As measured, MgZnO2 (alloy, P63mc) has a band gap of 4.5 eV (film).
Task: estimate the DFT (PBEsol) result for MgZnO2 (space group P3m1) (-1% biaxial strain in the (0001) plane).
Answer: calculated minimum direct band gap 1.552 eV

Q: What does WC give for the Pd-Ni-Au-In compound PdNiAuIn (space group Pmmm) (-3% (001) biaxial strain)?
A: The density of states N(E) averaged over approximately E_F ± 0.2 eV is 0.297 states/eV per atom.

Task: estimate the LAK result for the titanium zinc germanide Ti3Zn2Ge (space group P4/mmm).
Answer: density of states N(E) averaged over approximately E_F ± 0.2 eV 0.579 states/eV per atom, spin polarisation near the Fermi level -14.21 % and maximum local spin moment 0.852 μ_B

Q: What does DFT (r2SCAN) give for GaIn2B2N5 (space group Cm)?
A: The volume per atom is 10.2 A^3/atom.